DFT results

YPbPS in P4/mmm, -3% biaxial strain in the (001) plane by PW91 (remark: doubtful) -> density of states within about 0.2 eV of the Fermi level 0.044 states/eV per atom
AgAuGe2Pd2 in P3m1 by DFT-LDA -> density of states within about 0.2 eV of the Fermi level 0.430 states/eV per atom
Er3Hf6Mo4Ni in P63/mmc by DFT (PBE) (remark: 4f levels left out) -> theoretical gap between filled and empty bands at the mesh's k-points, which can be wider than the band gap (0 if under 0.1 eV) 0.00 eV
HfO8Ti2Zr in Pm, uniaxial strain ∥ [001]: +2%, transverse dimensions constant by DFT (PBE) -> energy relative to the unstrained cell 2.781 meV/atom, uniaxial stress, positive in tension 2.604 GPa
Al5Mo3 in P4/mmm, strained +4.5% in shear between [110] and [001] by r2SCAN meta-GGA -> density of states within about 0.2 eV of the Fermi level 0.603 states/eV per atom, energy relative to the unstrained cell 8.670 meV/atom, shear stress 4.057 GPa
Cd4ClIN6 in C2 by PET-OMat-S (machine-learned potential) (remark: doubtful: it relaxed to a cell whose proportions differ from the given one's by over 8%) -> volume 16 Å³ per atom
Ge3Si11 in Imm2, +3% uniaxial strain along [100] by SevenNet-0 (machine-learned potential) -> volume 21 Å³ per atom
FPZn2 in P-6m2 by r²SCAN+D3(BJ) -> formation energy -1.0 eV per atom
FeMn3P4 in Pm, (010) biaxial strain, ε = -0.75% by DFT (PBE) -> lattice constant a 5.133 Å, lattice constant b 3.163 Å, lattice constant c 5.773 Å, density 6.104 g/cm³, mean distance to the nearest neighbour 2.248 Å, shortest distance from Fe to its first shell of neighbours 2.228 Å
Ge4Nb2TaW in R3m by PW91 -> density of states within about 0.2 eV of the Fermi level 0.569 states/eV per atom
In4Se3S in P3m1 by DFT-LDA (remark: doubtful: it includes the strain energy of another functional's geometry) -> formation energy -0.5 eV per atom
LuTaO4 in Cmmm by DFT (PBE) (remark: doubtful) -> hole mass (harmonic mean over directions) 2.073 m_e
CrB-type SiY, (100) biaxial strain, ε = +2.4% by RPBE -> density of states within about 0.2 eV of the Fermi level 0.584 states/eV per atom, mean Fermi velocity 4.083 10⁵ m/s, energy relative to the unstrained cell 12.69 meV/atom, mean in-plane stress, positive in tension 3.703 GPa
NbP in I41md, -3% biaxial strain in the (110) plane by DFT (PBE) (remark: without LO-TO splitting) -> highest zone-center phonon frequency 405 cm⁻¹ [experiment: unstrained NbP (I41md): highest zone-centre phonon 391 cm⁻¹ (single crystal, Raman at room temperature)]
Ni3V13 in P4/mmm by MACE-MPA-0 (machine-learned potential) -> lowest optical phonon at the zone centre (negative if imaginary) 47.20 cm⁻¹
Se5TaV in P2/m by AM05 -> theoretical band gap 0.0 eV
zircon GdO4V, (001) biaxial strain, ε = +1% by DFT (PBE) -> strain normal to the (001) plane -0.529 %
HgMgSeTe in R3m by TPSS -> theoretical smallest direct gap 0.373 eV
HfO3Sr in P4mm by HSE06 hybrid DFT -> theoretical smallest direct gap 5.699 eV [experiment: HfO3Sr (Pnma): band gap 6.1 eV (film, spectroscopic ellipsometry)]
AuInSe2 in P3m1 by r2SCAN meta-GGA (remark: doubtful: it includes the strain energy of another functional's geometry) -> formation energy -0.3 eV per atom
S4Se4Sn3Ti in P3m1, +1% [0001] uniaxial strain by PBE+D3(BJ) -> volume 23 Å³ per atom
WSeS in P-6m2, -2.25% uniaxial strain along [11-20] by GFN1-xTB (tight binding) -> volume 18 Å³ per atom
Al3PAs2 in Cmc21, +3% uniaxial strain along [010], other dimensions held by rSCAN -> hole mass (harmonic mean over directions) 0.359 m_e, energy relative to the unstrained cell 8.855 meV/atom, uniaxial stress, positive in tension 4.230 GPa
Cs2Fe2KO4 in Cc by r2SCAN meta-GGA -> net magnetic moment 1.0 μB per atom